Simulation summary

At the SevenNet-0 (machine-learned potential) level, V$_{4}$GaS$_{8}$ (F$\bar{4}$3m, #216) shows a formation energy of -0.92 eV per atom.

According to DFT-LDA, Pb$_{2}$Si$_{3}$C$_{3}$Sn$_{2}$ (P3m1, #156) (remark: doubtful: it includes the strain energy of another functional's geometry) has a formation energy of 0.37 eV per atom.

According to SevenNet-l3i5 (machine-learned potential), Ca3Ag2 (P4/mbm) has a formation energy of -0.30 eV per atom.

According to DFT (PBEsol), FeCoPt$_{2}$ (I$\bar{4}$m2, #119) (remark: doubtful: it includes the strain energy of another functional's geometry) has a formation energy of -0.10 eV per atom.

At the DFT (PBEsol) level, LaTiO$_{2}$Te (P4/mmm, #123) shows a formation energy of -1.90 eV per atom.

At the WC level, RuPd$_{2}$Co$_{3}$Si$_{3}$ (Amm2, #38) (remark: doubtful: it includes the strain energy of another functional's geometry) shows a formation energy of -0.49 eV per atom.

According to DFT (PBEsol), PtCu (P4/mmm) has a formation energy of -0.11 eV per atom.

According to SevenNet-0 (machine-learned potential), the strontium ruthenium tin oxide Sr2RuSnO6 (I4/m, #87) has a formation energy of -1.98 eV per atom.

At the MACE-MPA-0 (machine-learned potential) level, SrHfS$_{3}$ (Pm$\bar{3}$m, #221) shows a formation energy of -1.69 eV per atom.

According to SevenNet-l3i5 (machine-learned potential), ordered Hf$_{0.5}$Ti$_{0.5}$O$_{2}$ (I$\bar{4}$m2, #119) has a formation energy of -3.28 eV per atom. In the lab, HfTiO4 (orthorhombic alpha-PbO2 type, disordered, Pbcn) shows a formation enthalpy of -2034 kJ/mol (powder, 298 K, oxide-melt solution calorimetry with tabulated oxide enthalpies).

According to RPBE, Hf2ZrVSi4 (Pmm2) (remark: doubtful: it includes the strain energy of another functional's geometry) has a formation energy of -0.38 eV per atom.

According to SCAN, Cs$_{4}$Ge$_{3}$S$_{3}$ (Fmm2, #42) (remark: doubtful: it includes the strain energy of another functional's geometry) has a formation energy of -0.67 eV per atom.

According to PBEsol+D3(BJ), Mg3Hg3As2P (P-6) (remark: doubtful: it includes the strain energy of another functional's geometry) has a formation energy of -0.16 eV per atom.

According to DFT (PBE), TiTa$_{3}$NbC$_{5}$ (R3m, #160) has a formation energy of -0.71 eV per atom.

At the r²SCAN+D3(BJ) level, HgBr (Fm$\bar{3}$m, #225) shows a formation energy of -0.33 eV per atom. As measured, Hg2Br2 (I4/mmm) has a formation enthalpy of -49.42 kcal/mol (298 K).

At the DFT (PBEsol) level, Nb$_{3}$Mo$_{4}$ (C2/m, #12) (remark: doubtful: it includes the strain energy of another functional's geometry) shows a formation energy of -0.11 eV per atom.

According to revPBE, WC-type NbN (P$\bar{6}$m2, #187) has a formation energy of -1.02 eV per atom. When NbN (phase not stated) is measured, the formation enthalpy is -59 kcal/mol (298 K).

According to DFT (PBEsol), AgC$_{6}$ (P6/mmm, #191) has a formation energy of 0.33 eV per atom.

According to DFT (PBEsol), ordered Sc$_{2}$OsIn$_{0.5}$Al$_{0.5}$ (Pmmm, #47) (remark: doubtful: it includes the strain energy of another functional's geometry) has a formation energy of -0.50 eV per atom.

According to DFT (r2SCAN), Au$_{3}$Cu$_{5}$In$_{8}$ (P$\bar{3}$m1, #164) (remark: doubtful: it includes the strain energy of another functional's geometry) has a formation energy of -0.11 eV per atom.

At the PET-OMat-S (machine-learned potential) level, HfTi$_{3}$AlN$_{3}$ (P$\bar{6}$m2, #187) shows a formation energy of -1.49 eV per atom.

According to PBE+U, Ca2MnGe2O8 (P4bm) has a formation energy of -2.35 eV per atom.

At the MACE-MPA-0 (machine-learned potential) level, CoCuAl (I4mm, #107) shows a formation energy of -0.21 eV per atom.

According to DFT (PBE), ordered Zr$_{0.5}$Hf$_{0.25}$Ti$_{0.25}$O$_{2}$ (Immm, #71) (remark: doubtful: it includes the strain energy of another functional's geometry) has a formation energy of -3.29 eV per atom.